Within r²SCAN+D3(BJ), trigonal Mo4S7Se (#156) is found to have a calculated widest gap near the Fermi level of 0.700 eV and a calculated gap between filled and empty levels of 0.700 eV.
Within vdW-DF-cx, RbLi2YCl6 (R-3) is found to have a calculated widest gap near the Fermi level of 5.234 eV and a calculated gap between filled and empty levels of 5.234 eV.
Within r²SCAN+D4, orthorhombic Ga2BiSbO8 (#65) is found to have a calculated widest gap near the Fermi level of 0.948 eV and a calculated gap between filled and empty levels of 0.652 eV.
hexagonal CuCNS (#186) was studied in GGA-PBEsol, where its calculated widest gap near the Fermi level equals 1.832 eV and its calculated gap between filled and empty levels equals 1.832 eV. Measurements on it find a band gap of 3.6 eV.
The neutral O self-interstitial in orthorhombic silica (SiO2) (#36) (24 atoms/cell) was studied in HSE06 hybrid DFT, where its calculated widest gap near the Fermi level equals 6.527 eV and its calculated gap between filled and empty levels equals 6.527 eV. When undoped SiO2 (phase not stated) is measured, the band gap is 9.0 eV (indirect).
Ba substituting for Ta in M-YTaO4 (C2/c) (1 in 4) was studied in DD-RSH-CAM, where its calculated widest gap near the Fermi level equals 1.968 eV, its calculated gap between filled and empty levels equals 0.988 eV, its net spin moment of the cell equals 3 μB and its largest spin moment on one atom equals 0.693 μB. When undoped YTaO4 (C2/c) is measured, the band gap is 5.0 eV (transmittance).
Within HSE06 hybrid DFT, an As dopant on a S site in trigonal CaCu2S2 (#164) (1 in every 18 substituted) is found to have a calculated widest gap near the Fermi level of 2.141 eV and a calculated gap between filled and empty levels of 0.000 eV.
An Au dopant on a Hf site in zircon-type hafnium silicate (1 in every 8 substituted) was studied in DD-r²SCANH, where its calculated widest gap near the Fermi level equals 4.529 eV, its calculated gap between filled and empty levels equals 1.909 eV, its net spin moment of the cell equals 1 μB and its largest spin moment on one atom equals 0.402 μB. Experimentally, undoped HfSiO4 (amorphous) has a band gap of 6.0 eV.
Within DSH, a Br dopant on an I site (next to 2 Cd) in tetragonal CdZnI4 (#115) (1 in every 16 substituted) is found to have a calculated widest gap near the Fermi level of 4.224 eV and a calculated gap between filled and empty levels of 4.224 eV.
Within HSE06 hybrid DFT, orthorhombic InGa3P4 (#38) is found to have a calculated widest gap near the Fermi level of 1.900 eV and a calculated gap between filled and empty levels of 1.900 eV.
Within DD-r²SCANH, a Hg dopant on an Ag site in orthorhombic AgCNS (#58) (1 in every 8 substituted) (remark: doubtful) is found to have a calculated widest gap near the Fermi level of 1.830 eV. Experiment gives AgCNS (C2/c) a band gap of 3.4 eV (powder, nanostructure, diffuse reflectance).
Within MVS, monoclinic Pb4S2SeTe (#5) is found to have a calculated widest gap near the Fermi level of 0.720 eV and a calculated gap between filled and empty levels of 0.720 eV.